Q: What does AM05 give for trigonal NbMo$_{2}$RuN$_{4}$ (space group No. 156)?
A: The near-Fermi-level density of states (DOS, window half-width ≈ 0.4 eV) is 0.500 states/eV per atom.

Task: estimate the DFT-HSE06 result for Au substituting for Pb in PbSe2 (space group I4/mcm) (1 in 8) (remark: doubtful: it includes the strain energy of another functional's geometry).
Answer: energy of substitution 2.28 eV

Q: What does DFT-PBEsol give for orthorhombic Lu$_{2}$S$_{2}$Te(0 1 0) (space group No. 71) (t$_{film}$ = 10.4 Å)?
A: The calculated energy gap is 1.83 eV.

Task: estimate the Stillinger-Weber (force field) result for monoclinic HgZn$_{2}$SSe$_{2}$(0 1 0) (space group No. 8) (t$_{film}$ = 8.0 Å).
Answer: surface energy γ 0.83 J m⁻²

Q: What does M06-SX give for Cs2SnHg2Te4 (space group P-1)?
A: The calculated largest gap near E$_{F}$ is 0.991 eV and the calculated gap between the highest occupied and lowest unoccupied levels is 0.991 eV.

Task: estimate the DFT-r2SCAN result for Cu-site Pd ($\mathrm{Pd_{Cu}}$) (site 3 of 3) in orthorhombic Sr$_{2}$Cu$_{4}$AlGe$_{3}$ (space group No. 21) (1 out of 12).
Answer: energy of substitution -1.09 eV

Q: What does MS-PBEl give for monoclinic V$_{5}$Pd(1 1 0) (space group No. 12) (t$_{film}$ = 11.4 Å)?
A: The near-Fermi-level density of states (DOS, window half-width ≈ 0.2 eV) is 0.950 states/eV per atom.

Task: estimate the DFT-PBEsol result for a (10$\bar{1}$0) thin film of WCr$_{2}$ (t ≈ 8 Å, outermost Cr atoms replaced with V).
Answer: near-Fermi-level density of states (DOS, window half-width ≈ 0.2 eV) 1.264 states/eV per atom

Q: What does DFT-r2SCAN give for Na2MnBr2Cl2 (space group Pmm2)?
A: The volume is 26.4 Å³ per atom.

Q: What does SCAN+rVV10 give for a neutral Nb-on-Ta antisite ($\mathrm{Nb_{Ta}}$) in cubic K$_{4}$Ta$_{3}$NbO$_{12}$ (space group No. 229) (40-atom simulation cell, with respect to the elemental phases)?
A: The formation energy E$_{f}$ is 0.49 eV.

Task: estimate the DFT-PBEsol result for H-type La2Si2O7 (space group P-1).
Answer: formation energy per atom -3.28 eV per atom

Q: What does DFT-r2SCAN give for Te-site Sb ($\mathrm{Sb_{Te}}$) (site 2 of 3) in trigonal Cd$_{2}$Zn$_{2}$SeTe$_{3}$ (space group No. 156) (1 out of 12)?
A: The energy of substitution is 1.54 eV.

Task: estimate the DFT-r2SCAN result for tetragonal spinel MnV$_{2}$O$_{4}$ (space group No. 141) (remark: not the ground state; doubtful: the cells may differ in a second way, such as a distortion that only some of them made, so their differences needn't come from the stated change).
Answer: near-Fermi-level density of states (DOS, window half-width ≈ 0.4 eV) 0.569 states/eV per atom

Task: estimate the HISS result for S substituting for Se (next to 4 Ca and 2 Y) in CaYSe2 (space group P4/mmm) (12.5% S).
Answer: near-Fermi-level density of states (DOS, window half-width ≈ 0.4 eV) 0.268 states/eV per atom

Q: What does DFT-r2SCAN give for tetragonal Sc$_{3}$Mo$_{4}$ (space group No. 139)?
A: The near-Fermi-level density of states (DOS, window half-width ≈ 0.2 eV) is 0.909 states/eV per atom.

Q: What does DFT-r2SCAN give for a neutral P interstitial in In3P2Sb (space group P3m1) (48-atom cell) (remark: doubtful: the moment doesn't fit the electron count, so bands are partly filled on this k-mesh)?
A: The net spin magnetisation per cell is 0.556 Bohr magnetons and the maximum local spin moment is 0.144 Bohr magnetons.

Q: What does DFT-r2SCAN give for tetragonal UAsS (space group No. 139)?
A: The magnetic moment per atom is 0.89 μB per atom.
In experiments on UAsS (P4/nmm), the saturation moment per atom is 0.39 μB (4.2 K, spontaneous moment from easy-axis magnetisation).

Task: estimate the DFT-PBEsol result for tetragonal Hf$_{3}$Rh$_{2}$Co (space group No. 123) (remark: doubtful: a missing or small moment may come from starting with too little spin, or none).
Answer: near-Fermi-level density of states (DOS, window half-width ≈ 0.4 eV) 0.931 states/eV per atom

Task: estimate the r²SCAN+rVV10 result for a neutral vacancy on the Ti sublattice ($\mathrm{V_{Ti}}$) in cubic TiCo$_{7}$ (space group No. 225) (32-atom supercell, Ti-rich conditions) (remark: doubtful).
Answer: formation energy E$_{f}$ 2.37 eV

Task: estimate the DFT-PBEsol result for a neutral vacancy on the Mo sublattice ($\mathrm{V_{Mo}}$) (next to 6 S) in a sheet of Mo$_{3}$S$_{5}$Te (27-atom supercell) (remark: doubtful).
Answer: electron work function 4.85 eV

Task: estimate the DFT-PBEsol result for Se-site As ($\mathrm{As_{Se}}$) (next to 3 Cu and 1 Mn) in tetragonal Cu$_{6}$MnWSe$_{8}$ (space group No. 115) (1 out of 16).
Answer: net spin magnetisation per cell 5 Bohr magnetons and maximum local spin moment 2.901 Bohr magnetons

Task: estimate the DFT-PBEsol result for a (11$\bar{2}$0) thin film of RuB (t ≈ 7 Å, outermost Ru atoms replaced with Co).
Answer: magnetic moment per atom 0.13 μB per atom

Task: estimate the PET-MAD-S 1.6 (machine-learned potential) result for a neutral vacancy on the Sn sublattice ($\mathrm{V_{Sn}}$) in trigonal SnGe$_{14}$C (space group No. 156) (64-atom simulation cell, with respect to the elemental phases).
Answer: formation energy E$_{f}$ 1.34 eV

Q: What does MGGAC give for cubic AuIn$_{2}$(3 1 1) (space group No. 225) (t$_{film}$ = 5.9 Å)?
A: The electron work function is 4.32 eV.

Q: What does DFT-r2SCAN give for orthorhombic Mg$_{4}$Zr$_{4}$ZnCd (space group No. 65)?
A: The volume is 21.3 Å³ per atom.

Task: estimate the PET-OMAD-S (machine-learned potential) result for tetragonal Sc$_{5}$Sb$_{4}$S (space group No. 139).
Answer: volume 23.0 Å³ per atom

Task: estimate the SevenNet-0 (machine-learned potential) result for rhombohedral Zn$_{4}$CuAg$_{3}$ (space group No. 166).
Answer: formation energy per atom -0.04 eV per atom

Q: What does PET-MAD-S 1.6 (machine-learned potential) give for trigonal RuCu$_{2}$Al$_{6}$(0001) (space group No. 164) (t$_{film}$ = 10.2 Å)?
A: The surface energy γ is 1.29 J m⁻².

Q: What does DFT-PBEsol give for monoclinic VInF$_{3}$ (space group No. 12)?
A: The magnetic moment per atom is 0.49 μB per atom.

Task: estimate the r²SCAN+rVV10 result for a neutral Ac vacancy (6-fold site) in Ac4CoCl5 (space group C2/m) (30-atom cell).
Answer: near-Fermi-level density of states (DOS, window half-width ≈ 0.4 eV) 0.382 states/eV per atom

Task: estimate the DFT (LDA) result for a neutral Si-on-Mn antisite ($\mathrm{Si_{Mn}}$) in tetragonal LaYMn$_{4}$Si$_{4}$ (space group No. 123) (30-atom simulation cell, with respect to the elemental phases) (remark: doubtful: it includes the strain energy of another functional's geometry).
Answer: formation energy E$_{f}$ 0.41 eV

Task: estimate the DFT-PBEsol result for monoclinic V$_{8}$AlGe$_{2}$(0 0 1) (space group No. 12) (t$_{film}$ = 16.8 Å).
Answer: surface energy γ 2.67 J m⁻²